DFT results

Crystal & Symmetry & Functional & Remark & Highest phonon wavenumber at q = 0 (without LO–TO splitting) [cm⁻¹] & measured \\
\hline
C$_6$H$_2$Br$_2$N$_2$O & P2$_1$2$_1$2$_1$, #19 & r2SCAN+D3(BJ) & without LO-TO splitting & 3210 & - \\
Ba3SrMg4 & P4/mmm & SevenNet-l3i5 (machine-learned potential) & without LO-TO splitting & 140 & - \\
Ta6WSi & Pm-3 & GGA-PBEsol & without LO-TO splitting & 244 & - \\
In$_3$Pt$_{12}$Fe & P4/mmm, #123 & MACE-MPA-0 (machine-learned potential) & without LO-TO splitting & 193 & - \\
HgSrAs & P-6m2, #187 & GGA-PBEsol & without LO-TO splitting & 157 & - \\
Ga$_2$HgAu & Cmcm, #63 & PET-OMat-S (machine-learned potential) & without LO-TO splitting & 135 & - \\
thiourea phase V (CH$_4$N$_2$S) & - & rVV10 & without LO-TO splitting & 3431 & highest zone-centre phonon = 3377 cm⁻¹ (powder, FTIR transmission) \\
CuCs$_2$BrCl$_6$ & I4/mmm, #139 & PET-OMAD-S (machine-learned potential) & without LO-TO splitting & 371 & - \\